[DFT (PBEsol)] Cu5 Ir1 Mo1 W1 in No. 38: volume = 12.9 Å³ per atom
[PET-OMat-S (machine-learned potential)] Cu5 Ni2 in No. 166: volume = 11.4 Å³ per atom
[DFT-LDA] B1 N1 in No. 42: volume = 8.8 Å³ per atom [experiment: B1 N1 (F-43m): volume = 5.91 Å³/atom (diffraction)]
[MACE-MPA-0 (machine-learned potential)] cubic LaH2: volume = 14.8 Å³ per atom [experiment: volume = 15.00 Å³/atom (diffraction)]
[DFT (PBE)] InAlCTe in R3m: volume = 21.1 Å³ per atom
[DFT (PBEsol)] ordered YSc0.5In0.5N2 in No. 166: volume = 13.1 Å³ per atom
[Stillinger-Weber (force field)] ordered CdS0.6Se0.4 in No. 119: volume = 25.9 Å³ per atom
[MACE-MPA-0 (machine-learned potential)] SnGeS2Se2 in C2: volume = 29.0 Å³ per atom